Simulation summary

DFT (r2SCAN) predicts that KMo2S4 (potassium molybdenum sulfide) (C2/m) has a volume of 21 Å³ per atom.

DFT (r2SCAN) gives Ra3BaPt2 intermetallic (P3m1) a volume of 49 Å³ per atom.

DFT (PBE) gives CaMgPb intermetallic (P4/nmm) a volume of 29 Å³ per atom.

DFT (r2SCAN) gives CaMgZn4As4 (calcium magnesium zinc arsenide) (P-3m1) a volume of 20 Å³ per atom.

DFT (r2SCAN) predicts that LaIr2Ge7 (Cmmm) has a volume of 20 Å³ per atom.

DFT (r2SCAN) predicts that tungsten digermanide (I4/mmm) has a volume of 15 Å³ per atom.

r²SCAN+rVV10 gives Th2PPo (R-3m) a volume of 29 Å³ per atom.

DFT (r2SCAN) predicts that Nd4Cu3Sb4As4 (P-42m) has a volume of 23 Å³ per atom.

r²SCAN+rVV10 predicts that Tl2Hg3S4 (thallium mercury sulfide) (C2/c) has a volume of 25 Å³ per atom. In experiments on it, the volume is 25.07 Å³/atom (293 K, diffraction).

DFT (r2SCAN) predicts that ScNiAl5 intermetallic (P4/mmm) has a volume of 16 Å³ per atom.

r²SCAN+rVV10 gives PtPbBi intermetallic (Fmmm) a volume of 24 Å³ per atom.

DFT (PBE) gives Ba2ZnAlGe2 (barium zinc aluminum germanide) (P-6m2) a volume of 28 Å³ per atom.

DFT-LDA predicts that Pd2GaSb (palladium gallium antimonide) (Pmn21) has a volume of 17 Å³ per atom.

DFT (r2SCAN) gives Na2Th2P3F (R3m) a volume of 25 Å³ per atom.

DFT (r2SCAN) gives MgTa2O3N2 (C2/m) a volume of 12 Å³ per atom.

DFT (PBEsol) predicts that LuYAu2 intermetallic (Fm-3m) has a volume of 22 Å³ per atom.